- WSTe, nanosheet: PBE calculated band gap 1.25 eV
- Nb2CN (Amm2): r2SCAN+rVV10 calculated band gap 0.00 eV
- alpha-tin (Fd$\bar{3}$m), (111) surface, 11.5 Å film, hydrogen-capped: PBE calculated band gap 0.00 eV; vs expt.: bulk Sn (α, Fd-3m): band gap 0.0 eV (0 K)
- HfCoNiSi$_2$ (I$\bar{4}$m2), (100) surface, 3.7 Å film: PBEsol calculated band gap 0.00 eV
- fluorite strontium fluoride, (110) surface, 8.0 Å film: HSE06@PBE calculated band gap 7.56 eV
- Li$_6$CdCl$_8$ (Fm$\bar{3}$m): r2SCAN calculated band gap 4.86 eV
- In$_3$Ga$_5$P$_6$AsSb (Cm): MS2 calculated band gap 0.30 eV
- magnesium silicon arsenide (Pna2$_1$): HSE06@PBE calculated band gap 2.02 eV; vs expt.: MgSiAs2 (I-42d): optical gap 1.83 eV (at an unstated temperature)
- δ-zinc chloride, (010) surface, 11.7 Å film: PBEsol calculated band gap 3.59 eV
- PtPdSi2 (Pmn21), (100) surface, 5.3 Å film: AM05 calculated band gap 0.00 eV
- gallium-I, (001) surface, 13.4 Å film: PBEsol calculated band gap 0.00 eV; vs expt.: bulk Ga (Cmce): band gap 0 eV (a metal, no gap)
- TaWO$_4$ (I4$_1$md), (110) surface, 4.9 Å film: r2SCAN calculated band gap 0.00 eV